We ran HISS on Ti$_2$SnPtSe$_8$ (titanium tin platinum selenide) (C2/m) and found that its calculated smallest direct gap is 1.250 eV. We ran HSE06 on K$_3$H$_2$F(100) (Immm) (t$_{film}$ = 9.7 Å) and found that its calculated smallest direct gap is 3.789 eV. We ran HSE12s on Sr$_2$AgO$_2$Br(11-20) (R-3m) (t$_{film}$ = 4.0 Å) and found that its calculated smallest direct gap is 3.259 eV. When KLi2AsBr6 (R-3) is calculated with r2SCAN, the calculated smallest direct gap is 3.560 eV. We ran HSE06 on the (100) surface of KSnH (Ama2) (11.7 Å film) and found that its calculated smallest direct gap is 0.713 eV. When the (100) surface of NaBeP (P4/nmm) (5.6 Å film) is calculated with N12-SX, the calculated smallest direct gap is 1.438 eV. When ordered Mg$_{0.25}$Cd$_{0.5}$Zn$_{0.25}$Se(11-20) (P3m1) (t$_{film}$ = 4.2 Å) is calculated with HSE06, the calculated smallest direct gap is 3.360 eV. When Na$_5$H$_4$F(100) (C2/m) (t$_{film}$ = 9.7 Å) is calculated with HISS, the calculated smallest direct gap is 3.790 eV. We ran MS1 on the (11-20) surface of SrPtO$_3$ (strontium platinum oxide) (R-3) (t$_{film}$ = 11.1 Å) and found that its calculated smallest direct gap is 1.055 eV. When the (110) surface of KAuC$_2$ (potassium gold carbide) (P4/mmm) (t$_{film}$ = 14.9 Å) is calculated with optB88-vdW, the calculated smallest direct gap is 1.856 eV. We ran PBEsol on the (100) surface of SnGe (P21) (12.6 Å film, hydrogen-capped) and found that its calculated smallest direct gap is 0.523 eV. We ran MS0 on scandium(III) sulfide (Sc$_2$S$_3$) (Fddd) and found that its calculated smallest direct gap is 1.705 eV. In experiments on it, the band gap is 2.8 eV. When Ba$_2$Zn$_2$PAsO (Cm) is calculated with PBEsol, the calculated smallest direct gap is 0.772 eV. We ran HSE06 on ordered Ga$_2$Se$_{1.5}$Te$_{1.5}$(010) (Cm) (t$_{film}$ = 4.0 Å) and found that its calculated smallest direct gap is 2.369 eV. We ran HSEsol on zinc selenide (ZnSe) (P4$_2$/mnm) and found that its calculated smallest direct gap is 2.421 eV. In experiments on ZnSe (F-43m), the band gap is 2.69 eV. When GeSSe (P2$_1$/c) is calculated with HSE06+D3, the calculated smallest direct gap is 3.149 eV. When ordered Ba$_{0.5}$Ca$_{0.5}$S(11-20) (P6$_3$/mmc) (t$_{film}$ = 10.4 Å) is calculated with HSE06, the calculated smallest direct gap is 2.934 eV. We ran HISS on Ba$_4$N$_2$HBr (R-3m) and found that its calculated smallest direct gap is 2.369 eV and its hole mass (harmonic mean over directions) is 1.478 m_e. We ran HSE06 on the (10-11) surface of SrAg$_2$Te$_2$ (strontium silver telluride) (P-3m1) (t$_{film}$ = 3.5 Å) and found that its calculated smallest direct gap is 1.749 eV. We ran HSE06 on CsNa$_2$H$_2$F(010) (Immm) (t$_{film}$ = 11.5 Å) and found that its calculated smallest direct gap is 3.841 eV. We ran HSE06+D3 on a two-dimensional crystal of Sr$_2$TeBr$_2$ (R-3m) (layer count 2) (remark: doubtful: the cell may not be fully relaxed) and found that its calculated smallest direct gap is 4.135 eV. We ran r2SCAN+rVV10 on a two-dimensional crystal of MgSnAt$_4$ (C2/m) (1 layer thick) and found that its calculated smallest direct gap is 2.374 eV. We ran HSE06 on the (001) surface of UPb2TeO8 (P21/c) (4.0 Å film) and found that its calculated smallest direct gap is 3.784 eV. We ran r2SCAN+D3(BJ) on α-silver metavanadate(001) (t$_{film}$ = 5.3 Å) and found that its calculated smallest direct gap is 2.322 eV. We ran HSE06 on ordered Hg$_{0.4}$Zn$_{0.6}$S(100) (Imm2) (t$_{film}$ = 7.8 Å) and found that its calculated smallest direct gap is 2.530 eV. When ordered InP$_{0.4}$As$_{0.6}$(100) (C2) (t$_{film}$ = 19.0 Å) is calculated with HISS, the calculated smallest direct gap is 1.606 eV. When InP0.4As0.6 (alloy, F-43m) is measured, the band gap is 0.79 eV (film, 77 K, photoluminescence). When the (100) surface of stishovite (SiO2) (P42/mnm) (10.5 Å film) is calculated with PBEsol, the calculated smallest direct gap is 4.693 eV. In the lab, bulk SiO2 (P42/mnm) shows an optical gap of 8.75 eV (single crystal, 290 K, optical absorption threshold). We ran N12-SX on the (100) surface of K$_2$CaBr$_4$ (potassium calcium bromide) (C2/m) (t$_{film}$ = 12.2 Å) and found that its calculated smallest direct gap is 5.376 eV. When Li$_2$HgSiSe$_4$ (I-42m) is calculated with r2SCAN, the calculated smallest direct gap is 1.750 eV. We ran PBEsol on the (10-10) surface of In$_5$AlAs$_6$ (indium aluminum arsenide) (P31m) (t$_{film}$ = 19.1 Å) and found that its calculated smallest direct gap is 0.578 eV. We ran HSE06 on RbAuSeS$_2$(100) (C2/c) (t$_{film}$ = 12.1 Å) (remark: doubtful: the cells may differ in a second way, such as a distortion that only some of them made, so their differences needn't come from the stated change) and found that its calculated smallest direct gap is 2.628 eV. We ran HSE06 on the W-Mn-Fe-Al compound WMnFeAl (F-43m) (remark: doubtful) and found that its calculated smallest direct gap is 0.524 eV.